Simulation summary

- tetragonal SiS$_2$ [I$\bar{4}$2d], (110) plane strained biaxially by +0.8%: DFT (PBEsol) total energy per atom referenced to zero strain 0.408 meV/atom, ⟨σ$_∥$⟩ (tension positive) 0.434 GPa
- tetragonal LaCoP [I4$_1$md], (001) plane strained biaxially by -0.8%: PET-OMat-S (machine-learned potential) min. optical phonon freq. at Γ (imag. as negative) 85.40 1/cm
- orthorhombic Ca$_3$MgO$_4$ [Cmmm], -0.8% strain applied along the [001] axis: BEEF-vdW volume per atom 13.2 Å³/atom
- orthorhombic W$_2$TiMoSe$_8$ [Pmm2]: MS-B86bl (remark: doubtful: it includes the strain energy of another functional's geometry) heat of formation -0.59 eV per atom
- monoclinic CaPb$_2$TeO$_6$ [C2/m]: hybrid DFT (HSE06) min. optical phonon freq. at Γ (imag. as negative) -28.17 1/cm
- orthorhombic IrRh$_2$Al$_3$ [Cmmm]: DFT (PBEsol) ρ(300 K) 4.9 μΩ·cm
- hexagonal SrAg$_3$Ga$_2$ [P6/mmm]: DFT-LDA average DOS within approximately ±0.4 eV of the Fermi level 0.438 states/eV per atom
- tetragonal Sc$_3$Ru$_2$Au [P4/mmm]: PBEsol+DMFT largest paramagnetic-state d-shell local moment at long times 0.000 μB, maximum instantaneous local moment of a d shell 1.423 μB, QP mass enhancement 1.028
- orthorhombic YRu$_2$P$_2$ [Fmmm]: r2SCAN-L average DOS within approximately ±0.4 eV of the Fermi level 0.384 states/eV per atom
- SrAl2O4 [Pnma], at 10 GPa: DFT (r2SCAN) min. optical phonon freq. at Γ (imag. as negative) 114.5 1/cm, average electronic part of the relative permittivity 3.396, zero-frequency electronic refractive index (directional average) 1.843; vs measured: SrAl2O4 (P21) at ambient pressure: refractive index = 1.663 (at 589 nm, greatest principal value)
- orthorhombic CoB [Cmcm]: DFT (r2SCAN) ρ(300 K) 13.9 μΩ·cm; vs measured: CoB (Pnma): resistivity = 76 μΩ cm (298 K)
- orthorhombic Hg$_3$ZnS$_2$Te$_2$ [Pmm2]: Stillinger-Weber (force field) volume per atom 27.7 Å³/atom
- cubic Fe$_3$Ge [Fm$\bar{3}$m], +3% biaxial strain in (110), no Poisson relaxation: DFT (PBEsol) average DOS within approximately ±0.2 eV of the Fermi level 0.850 states/eV per atom, avg. Fermi velocity v$_F$ 2.936 10⁵ m/s, spin polarization around the Fermi energy -19.41 %, highest spin magnetic moment among all atomic sites 2.588 μB, total energy per atom referenced to zero strain 29.48 meV/atom, ⟨σ$_∥$⟩ (tension positive) 12.27 GPa; vs measured: unstrained Fe3Ge (Pm-3m): ordered moment = 2.2 μB (for Fe, by magnetisation measurements)
- orthorhombic ZrTi$_2$HfO$_8$ [Cmmm]: PBEsol0 calculated min. direct gap 4.612 eV
- rhombohedral MgSc$_2$C [R$\bar{3}$m], with the lattice vectors of MgSc$_2$O: MACE-MPA-0 (machine-learned potential) (remark: without LO-TO splitting) highest-frequency Γ mode without LO–TO splitting 456 1/cm
- rhombohedral Ni$_3$Zn$_3$Si [R$\bar{3}$m]: rev-vdW-DF2 volume per atom 12.9 Å³/atom
- monoclinic Au$_2$InAlS$_2$Se$_2$ [C2]: PET-OMat-S (machine-learned potential) (remark: without LO-TO splitting) highest-frequency Γ mode without LO–TO splitting 448 1/cm
- Ni8Sn [I4/mmm]: DFT-LDA magnetic moment per atom 0.19 μB/atom
- Cd2InN [R-3m]: DFT (r2SCAN) ρ(300 K) 42.7 μΩ·cm
- rhombohedral ZrTaFeAl$_3$ [R3m]: EAM (force field) (remark: doubtful: it relaxed to a cell whose proportions differ from the given one's by over 8%) min. optical phonon freq. at Γ (imag. as negative) 39.02 1/cm
- tetragonal Hf$_2$TaNbGe$_2$ [P$\bar{4}$m2]: PBEsol+DMFT largest paramagnetic-state d-shell local moment at long times 0.057 μB, maximum instantaneous local moment of a d shell 1.693 μB, QP mass enhancement 1.025
- rhombohedral InAl$_4$Sb$_5$ [R3m]: optB88-vdW (remark: doubtful: it includes the strain energy of another functional's geometry) heat of formation -0.20 eV per atom
- trigonal KIrTe$_2$ [P$\bar{3}$m1]: DFT (r2SCAN) mass density 7.149 g/cm³, nearest-neighbor distance averaged over all atoms 2.901 Å, lattice parameter a 4.110 Å, lattice constant c 7.724 Å, mean bond length between the K site and its 8 nearest neighbours 3.590 Å
- hexagonal HfV$_3$B$_8$ [P6/mmm]: DFT (r2SCAN) ρ(300 K) 10.7 μΩ·cm